When NiBe3 (space group P6_3/mmc, hexagonal) is calculated with r²SCAN, the shear elastic modulus is 55 GPa and the elastic modulus (E) is 149 GPa.

We ran GGA-PBE on BaYb2F8 (space group C2/m, monoclinic) and found that its largest atom-resolved magnetic moment is 0.92 μ_B, its volume magnetization μ_0M is 0.15 T and its min(E_non-FM) − E_FM is 0.0 meV per magnetic atom.

We ran r2SCAN+rVV10 on CsPt2O3 (space group P-3m1, trigonal) and found that its V/N is 17.9 A^3/atom.

We ran r2SCAN linear response, mean field on CsTi2ICl4 (space group C2/m, monoclinic) and found that its T_N^MFA (linear response) is 370 K.

When Sr2Rh (space group Pnma, orthorhombic) is calculated with r²SCAN, the ΔH_f is -0.14 eV per atom.

We ran r2SCAN+rVV10 on LiMo3N2S4 (space group Cm) and found that its ΔH_f is -0.83 eV per atom.

When BaCaSn (space group P63/mmc) is calculated with r²SCAN, the net spin moment is 0.00 μ_B/atom.

When Mn3TiO6 (space group R3, rhombohedral) is calculated with r2SCAN+U, the ΔH_f is -2.35 eV per atom.

When aluminium oxide hydroxide (AlO(OH)) (space group Pmn2_1, orthorhombic) is calculated with r2SCAN+D4, the V/N is 7.0 A^3/atom. Measurements on it find a volume of 7.05 Å³/atom (diffraction).

We ran r²SCAN on Cr5O8 (space group F-43m, cubic) and found that its ρ is 4.64 g/cc, its E_hull (compound itself excluded from the hull) is 153 meV per atom and its energy of cohesion is 5.31 eV per atom.

We ran r²SCAN on Sc2Rh7Zn7 (space group R-3m) and found that its calculated bandgap energy is 0.00 eV.

When InAlF4 (space group P4/mbm, tetragonal) is calculated with evGW0, the calculated bandgap energy is 5.53 eV.

When LiNi7 (space group Fm-3m) is calculated with GGA-PBE, the ρ is 8.01 g/cc, the E_hull (compound itself excluded from the hull) is -14 meV per atom, the energy of cohesion is 4.39 eV per atom and the Fermi-level density of states is 1.10 per eV per atom.

When CrNi3B4 (space group Pmc2_1, orthorhombic) is calculated with r²SCAN, the ρ is 7.01 g/cc, the energy of cohesion is 5.53 eV per atom and the Fermi-level density of states is 0.512 per eV per atom.

We ran r²SCAN on SrPd (space group Pnma, orthorhombic) and found that its ρ is 5.93 g/cc, its E_hull (compound itself excluded from the hull) is 8 meV per atom, its energy of cohesion is 3.54 eV per atom and its Fermi-level density of states is 0.16 per eV per atom.

We ran r2SCAN+U+rVV10 on Ca2Mn2AsCl5 (space group R-3m) and found that its largest atom-resolved magnetic moment is 4.58 μ_B and its min(E_non-FM) − E_FM is -125 meV per magnetic atom.

When RbC3F (space group R-3m, rhombohedral) is calculated with r2SCAN+rVV10, the ΔH_f is -1.06 eV per atom.

When Zr4AlAs (space group P4/mcc, tetragonal) is calculated with r²SCAN, the ΔH_f is -0.71 eV per atom.

We ran r²SCAN on KTlS (space group P6_3/mmc, hexagonal) and found that its ΔH_f is -0.75 eV per atom.

When LiCuUO4 (space group Imma, orthorhombic) is calculated with r²SCAN, the calculated minimum direct band gap is 0.47 eV.

We ran r²SCAN on elpasolite Cs2KCeF6 and found that its shear elastic modulus is 15 GPa and its elastic modulus (E) is 38 GPa.

We ran r2SCAN+D4 on ThPt2 (space group I4/mmm, tetragonal) and found that its ρ is 16.50 g/cc, its E_hull (compound itself excluded from the hull) is -61 meV per atom and its Fermi-level density of states is 0.29 per eV per atom.

We ran HSE06 on TlYbCl3 (space group Pnma) and found that its calculated bandgap energy is 2.57 eV.

We ran GGA-PBE on LiCa2F5 (space group C2/c, monoclinic) and found that its ΔH_f is -3.64 eV per atom.

When Cs2MnPdCl6 (space group P4/mmm, tetragonal) is calculated with r2SCAN+U+rVV10, the net spin moment is 0.00 μ_B/atom.

When Ta2NCl2 (space group P-3m1) is calculated with GGA-PBE, the ΔH_f is -0.88 eV per atom.

We ran GGA-PBE on Li7NS2 (space group P-3m1) and found that its net spin moment is 0.00 μ_B/atom.

We ran HSE06 on barium zinc fluoride (BaZnF4) (space group I4_1/a, tetragonal) and found that its calculated minimum direct band gap is 7.54 eV.

When TlMoCl6 (space group Cm, monoclinic) is calculated with HSE06, the largest atom-resolved magnetic moment is 0.67 μ_B, the volume magnetization μ_0M is 0.00 T and the min(E_non-FM) − E_FM is -24 meV per magnetic atom.

When Cu3Mn3O8 (space group R-3m) is calculated with r²SCAN, the magnitude of the spin polarization at the Fermi level is 100 %.

We ran r2SCAN0 on monoclinic lithium caesium sulphate and found that its V/N is 16.0 A^3/atom. When CsLiSO4 (Pnma) is measured, the volume is 16.25 Å³/atom (diffraction).

When MnO(OH) (space group Pnma) is calculated with r2SCAN+rVV10, the net spin moment is 0.00 μ_B/atom.